First-principles data

PET-OMat-S (machine-learned potential) run on MgNb2S4 (Pnnm, #58) finished: mean atomic volume = 18.3 Å³/atom
HSEsol run on Ag4Au5Cu (P2/m, #10) finished: mean atomic volume = 16.4 Å³/atom
hybrid DFT (HSE06) run on cesium uranyl chloride (C2/m, #12), +1.5% biaxial strain in the (001) plane finished: theoretical lowest direct band-gap energy E_dir = 4.217 eV
DFT (r2SCAN) run on AlAs4B3 (R3m, #160) finished: mean atomic volume = 15.9 Å³/atom
DFT (PBEsol) run on potassium hexabromotitanate (I4/m, #87) (remark: doubtful) finished: average electron effective mass = 1.84 m_e
DFT (PBEsol) run on Al2AuPd (C2/m, #12) finished: E_f = -0.61 eV per atom
vdW-DF2 run on chalcopyrite silver aluminum sulfide finished: orientationally averaged effective hole mass (harmonic average) = 1.378 m_e
DFT (r2SCAN) run on Cu3Zn4 (I4/mmm, #139) (remark: without LO-TO splitting) finished: highest optical phonon frequency at Γ = 214 cm⁻¹
MACE-MPA-0 (machine-learned potential) run on Ni7Ge (Pmm2) finished: B0 = 187 GPa
DFT (r2SCAN) run on Ca4Se3 (R-3m, #166), +1% biaxial strain in the (11-20) plane finished: mean atomic volume = 29.5 Å³/atom
hybrid DFT (HSE06) run on α-CdO4U, +3% biaxial strain in the (0001) plane finished: theoretical band gap Eg = 3.53 eV
DFT (r2SCAN) run on ordered Ga0.2Al0.8As (I-4m2, #119), -1% uniaxial strain along [110] finished: mean atomic volume = 22.8 Å³/atom
DFT (r2SCAN) run on A15 Cr3Ir finished: DOS near EF (about ±0.2 eV) = 1.431 states/eV per atom
N12-SX run on AuCuBi2O2S2 (P-4m2), on the lattice of AgCuBi2O2S2 finished: theoretical band gap Eg = 1.01 eV
DFT (PBEsol) run on SiV5 (Cmmm, #65), -1% biaxial strain in the (001) plane finished: DOS near EF (about ±0.2 eV) = 0.984 states/eV per atom, E_strain = 2.250 meV per atom, average in-plane stress (tensile positive) = -2.526 GPa
PET-OMat-S (machine-learned potential) run on GeSi8C (R3m) (remark: without LO-TO splitting) finished: highest optical phonon frequency at Γ = 730 cm⁻¹
DFT (PBEsol) run on chromium monosilicide (P2_1/c, #14) finished: DOS near EF (about ±0.2 eV) = 0.697 states/eV per atom
MACE-MPA-0 (machine-learned potential) run on Co4FeNi12Pt (P-1, #2), -1% uniaxial strain along [100] finished: mean atomic volume = 11.3 Å³/atom
optB88-vdW run on ZrMn6GaSn5 (P-6m2), on the lattice of ZrMn6GaPb5 finished: net magnetization = 1.38 μB per atom
DFT (PBEsol) run on Cd2O6WZn (P2_1/c, #14), +3% shear strain between [001] and [010] finished: orientationally averaged effective hole mass (harmonic average) = 0.691 m_e, E_strain = 1.843 meV per atom, shear stress = 1.710 GPa
DFT (r2SCAN) run on In3Al2Ga2N2As5 (Cm) finished: mass density = 5.326 g cm⁻³, average nearest-neighbor distance ⟨dNN⟩ = 2.230 Å, length of lattice vector a = 16.85 Å, b lattice parameter = 3.932 Å, c-axis lattice parameter = 9.539 Å, lattice angle β of the conventional cell = 111.9 degrees
hybrid DFT (HSE06) run on B19 PdTi (Pmma, #51), -0.5% uniaxial strain along [001] finished: mean atomic volume = 15.3 Å³/atom [expt.: unstrained PdTi (Pm-3m): volume = 16.08 Å³/atom (diffraction)]
DFT-LDA run on NaCl-type lanthanum antimonide finished: DOS near EF (about ±0.2 eV) = 0.161 states/eV per atom, Fermi-surface average of vF = 6.067 10⁵ m/s, energy relative to the P4/mmm phase = -275.7 meV per atom
HISS run on MgMn2Pt9 (P4/mmm, #123) finished: theoretical band gap Eg = 0.00 eV